Calculated properties

Al<sub>2</sub>BAs<sub>3</sub> [P3m1], at p = 1.5 GPa by DFT (r2SCAN) → volume change -1.694 %
CrMo<sub>2</sub>TaO<sub>6</sub> [R3] by vdW-DF-cx (remark: doubtful) → magnetic moment 0.08 μB per atom
Hf4NiSi [I422] by hybrid DFT (HSE06) (remark: doubtful: it includes the strain energy of another functional's geometry) → heat of formation -0.49 eV/atom
Ni<sub>3</sub>Ta<sub>4</sub> [P6/mmm] by OFR2 → DOS within ~0.4 eV of E<sub>F</sub> 0.904 states/eV per atom
dhcp Pd [P63/mmc], -1.6% uniaxial strain along [11-20] by HSE12s → lowest zone-center optical phonon frequency (negative if imaginary) 33.84 cm⁻¹
alpha′-InAg<sub>3</sub> [Pm-3m], uniaxial strain ε = -0.5% along [111] by BEEF-vdW (remark: doubtful: the k-mesh, or the interpolation on it, may be too coarse) → mean atomic volume 19.8 Å^3/atom; vs experiment: unstrained InAg3 (Pm-3m): volume = 17.79 Å³/atom (diffraction)
CoHf<sub>5</sub> [P4/mmm] by PET-OMat-S (machine-learned potential) → lowest zone-center optical phonon frequency (negative if imaginary) 47.22 cm⁻¹
SnCdPb<sub>2</sub>Se<sub>4</sub> [R3m], uniaxial strain ε = +1.6% along [0001] by AM05 → mean atomic volume 27.1 Å^3/atom
Mg2Zn2S3Te [P3m1], at 2 GPa by hybrid DFT (HSE06) → calculated direct band gap 1.145 eV
RbCsHOCl [P1], -0.75% equibiaxial strain in (001) by hybrid DFT (HSE06) (remark: without LO-TO splitting) → maximum zone-center phonon frequency (no LO-TO splitting) 3852 cm⁻¹
GaZnHf<sub>4</sub>C<sub>2</sub> [P-6m2] by TPSS → DOS within ~0.2 eV of E<sub>F</sub> 0.505 states/eV per atom
α-tungsten diphosphide, uniaxial strain ε = -3% along [100] by HSEsol → DOS within ~0.2 eV of E<sub>F</sub> 0.152 states/eV per atom, total energy per atom referenced to zero strain 18.90 meV/atom, applied uniaxial stress (σ > 0 for tension) -14.48 GPa
NbK<sub>3</sub>S<sub>4</sub> [I-43m] by DFT (PBEsol) → static dielectric constant 10.1
ordered LiCaBr<sub>1.5</sub>Cl<sub>1.5</sub> [P1] by DFT (r2SCAN) → mean atomic volume 26.0 Å^3/atom
IrMnTe [F-43m] by DFT (PBEsol) → lowest zone-center optical phonon frequency (negative if imaginary) 169.6 cm⁻¹
YNaK<sub>2</sub>I<sub>6</sub> [R3] by DFT (PBEsol) (remark: doubtful) → conduction-band effective mass 2.31 m_0